SrIr2As2 (I4/mmm, #139), (100) surface plane, 8.1 Å film / vdW-DF-cx / E_vac − E_F 3.9 eV
Sc4ZrN5 (Immm, #71), (010) surface plane, 4.5 Å film / HSE06 (remark: doubtful: it includes the strain energy of another functional's geometry) / specific surface energy 1.4 J m-2
L12 MnPt3, Ga atom occupying a Pt lattice site (Ga_Pt), 1 in 24 / r2SCAN / substitution energy -1.0 eV
ZrS (P4/nmm, #129), Ag atom occupying a Zr lattice site (Ag_Zr), 1 in 16 / r2SCAN+SOC (remark: doubtful: it includes the strain energy of another functional's geometry) / substitution energy 2.2 eV
AgNCO (Cmcm, #63), Na atom occupying an Ag lattice site (Na_Ag), 25% Na / rev-vdW-DF2 / computed widest gap in the density of states around E_F 2.882 eV / computed ε(lowest unoccupied) − ε(highest occupied) 2.882 eV; vs observed: undoped AgNCO (Cmcm): optical gap = 4.0 eV (optical)
Cd4HgZnTe6 (Cm, #8), neutral Zn on the Cd site (Zn_Cd) (site 2 of 4), 36-atom cell, from the pure elements / PBEsol / defect formation energy 0.0 eV
ScAgTe2 (R3m, #160), (11-20) surface plane, 4.2 Å film / r2SCAN+rVV10+SOC (remark: doubtful: it includes the strain energy of another functional's geometry) / specific surface energy 0.4 J m-2
Ra2GeO4 (I4/mmm, #139) / PBEsol / directional harmonic mean hole mass ⟨1/m_h*⟩⁻¹ 1.345 m0 / Voigt–Reuss–Hill shear modulus 42.07 GPa / E_VRH 109.1 GPa / second-order elastic constant C11 151.9 GPa / second-order elastic constant C12 70.42 GPa
FeCo3Ga2 (P4/mmm, #123), (101) surface plane, 5.4 Å film / PBEsol+SOC / E_vac − E_F 4.3 eV
Sc6Ga2O (Fm-3m, #225), neutral Sc on the Ga site (Sc_Ga), 36-atom cell / r2SCAN+SOC / density of states within about 0.4 eV of the Fermi energy 0.933 states/eV per atom
PuH3 (P6_3/mmc, #194), Y atom occupying a Pu lattice site (Y_Pu), 1 in 6 / PBEsol (remark: not the ground state) / substitution energy -1.0 eV
TiTaNbRh (F-43m, #216), (110) surface plane, 6.7 Å film / GAM / E_vac − E_F 4.2 eV
TaTcIrAl (F-43m, #216), (110) surface plane, 6.5 Å film / rev-vdW-DF2 / E_vac − E_F 4.9 eV
Sr3Pt4Ga7 (P-1) / PBEsol / cell length a 4.360 Å / length of lattice vector b 8.287 Å / c lattice constant 8.537 Å
Ag2GeS3 (P2_1/c, #14) / PBEsol (remark: doubtful) / directional harmonic mean hole mass ⟨1/m_h*⟩⁻¹ 0.644 m0
TiWCo3Al3 (P-4m2), Hf substituting for W, 1 in 4 / MACE-MPA-0 (machine-learned potential) / substitution energy -1.2 eV